First-principles data

Ta2VC3 [P-3m1] by revTPSS -> density of states within about 0.2 eV of the Fermi energy 0.392 states/eV per atom
CaGa4P4S [R3m] by DFT (PBEsol) -> cell volume per atom 21.8 A^3/atom
LaNi3Cu2 [Cmmm] by r2SCAN meta-GGA -> electrical resistivity at 300 K 18.5 μΩ-cm
Heusler NbRu2Al by vdW-DF3-opt1 -> formation enthalpy -0.64 eV per atom
Ti2InAl [P4/mmm] by MS1 -> formation enthalpy -0.36 eV per atom
NaGaIn2I6 [R-3] by r2SCAN meta-GGA -> mh* (harmonic average over directions) 2.021 m₀
HZnOF [Pnma] by HSE06 hybrid DFT -> lattice parameter along the a axis 10.35 Å, unit-cell parameter b 3.148 Å, c 4.704 Å, mass density 4.393 g/cm^3, average distance from each atom to its closest neighbor 1.460 Å [measured: a = 10.228, b = 3.112, c = 4.716 Å (diffraction, on the paper's own axes)]
4H-silicon carbide [P6_3mc] by DFT (PBEsol) -> theoretical bandgap energy 2.12 eV [measured: band gap 3.26 eV (4H polytype)]
GaAl4P2As3 [I-4m2], +1.5% uniaxial strain along [110], other dimensions held by HSE06 hybrid DFT -> theoretical bandgap energy 2.12 eV
ScAgSSe [Cm] by optPBE-vdW -> lowest Γ-point phonon frequency excluding acoustic modes (imaginary reported as negative) 49.17 cm^-1
Mg2SiO4 [P-3m1], +2.4% uniaxial strain along [1-100] by r2SCAN meta-GGA -> lattice parameter along the a axis 6.032 Å, c 4.765 Å, mass density 3.165 g/cm^3, average distance from each atom to its closest neighbor 1.768 Å, shortest O–neighbor distance in the first coordination shell 1.615 Å, longest O bond length in the first coordination shell 1.656 Å [measured: unstrained Mg2SiO4 (olivine, Pnma): density 3.224 g/cm³]
Sr3ZnN [Pm-3m] by SevenNet-0 (machine-learned potential) -> cell volume per atom 29.9 A^3/atom
pyrite-type osmium dioxide by r2SCAN meta-GGA -> cell volume per atom 9.7 A^3/atom [measured: OsO2 (P42/mnm): volume 10.75 Å³/atom (diffraction)]
SrHOBr [P6_3mc] by r2SCAN+D3(BJ) -> cell volume per atom 19.8 A^3/atom
SrScZn2Ga2 [P-3m1], on the lattice of SrYZn2Ga2 by DFT (PBEsol) -> ρλ figure of merit for c-axis transport 27.85 10⁻¹⁶ Ω m²
CsLaIn2Br6 [R3] by r2SCAN meta-GGA (remark: without LO-TO splitting) -> highest Γ-point phonon frequency 149 cm^-1